CdVO3 (Pnma): theory against experiment

Volume
- calculated, r2SCAN+D3(BJ): 13.23 Å³/atom
- calculated, r2SCAN+U: 13.44 Å³/atom
- calculated, DFT (PBE): 13.99 Å³/atom
- calculated, DFT (PBEsol): 13.36 Å³/atom
- calculated, HSE06 hybrid DFT: 13.51 Å³/atom
- calculated, PET-OMat-S (machine-learned potential): 14.18 Å³/atom
- calculated, r2SCAN meta-GGA: 13.42 Å³/atom
- calculated, PBE+U: 14.23 Å³/atom
- calculated, r2SCAN+rVV10: 13.21 Å³/atom
- measured: 13.39 Å³/atom (diffraction)

Curie-Weiss temperature
- calculated, r2SCAN+U: 65 K
- measured: 46 K (from the magnetic susceptibility, on a polycrystal)

Curie temperature
- calculated, r2SCAN+U: 33 K
- measured: 24 K